[AM05] alpha-Ti (P63/mmc): mean atomic volume = 17 Å3/atom; vs observed: volume 17.64 Å³/atom (diffraction)
[PET-OMAD-S (machine-learned potential)] KLiZnO2 (P3m1): mean atomic volume = 12 Å3/atom
[r2SCAN] MgCdZn2S4 (Cm), +0.8% biaxial strain in the (001) plane: mean atomic volume = 22 Å3/atom
[PET-MAD-S 1.6 (machine-learned potential)] ScZn2Sb (I4/mmm): mean atomic volume = 19 Å3/atom
[SevenNet-l3i5+D3(BJ) (machine-learned potential)] dehydroxylated pyrophyllite (Al2Si4O11), +1.5% uniaxial deformation along [010]: mean atomic volume = 13 Å3/atom; vs observed: unstrained Al2Si4O11 (P-1): volume 13.02 Å³/atom (diffraction)
[SCAN+rVV10] In2PSb (Cm): mean atomic volume = 30 Å3/atom
[HISS] Cs3LaSc2S6 (Cm): mean atomic volume = 28 Å3/atom
[r2SCAN] Ba4CaTe5 (R-3m): mean atomic volume = 42 Å3/atom
[r2SCAN+SOC] La2Ni3Ga (P-6m2): mean atomic volume = 20 Å3/atom
[r2SCAN-L] pyrite-type GeN2, (001) in-plane biaxial strain of +1.5%: mean atomic volume = 9 Å3/atom
[PBEsol] cubic magnesium silicide: mean atomic volume = 21 Å3/atom; vs observed: volume 21.34 Å³/atom (diffraction)
[PET-OMat-S (machine-learned potential)] B3As2Sb (I-4m2), external pressure of 10 GPa: mean atomic volume = 14 Å3/atom
[HSE06] Sn4AsI3Br2 (C2/m): mean atomic volume = 37 Å3/atom
[HSE03+SOC] Ta2Nb (I4/mmm): mean atomic volume = 18 Å3/atom
[PET-OMAD-S (machine-learned potential)] MoZn2Al (P4/mmm): mean atomic volume = 14 Å3/atom
[optB86b-vdW] titanium monoselenide (P63/mmc): mean atomic volume = 17 Å3/atom; vs observed: volume 17.06 Å³/atom (diffraction)